DFT results

r²SCAN gives SrCaTi<sub>2</sub>N<sub>4</sub> [P4mm, tetragonal] a volume of 14.0 Å3/atom.

GAM predicts that AgAl [P4/nmm, tetragonal] (remark: doubtful: it relaxed to a cell whose proportions differ from the given one's by over 8%) has a volume of 16.9 Å3/atom. In experiments on AgAl (R-3m), the volume is 17.18 Å³/atom (diffraction).

MACE-MPA-0 (machine-learned potential) gives CoB [Pnma, orthorhombic] (biaxially strained by +0.8% in the (001) plane) a volume of 7.8 Å3/atom. In experiments on unstrained CoB (Pnma), the volume is 7.86 Å³/atom (diffraction).

AM05 predicts that HgP<sub>2</sub> [Pna2<sub>1</sub>, orthorhombic] has a volume of 22.8 Å3/atom.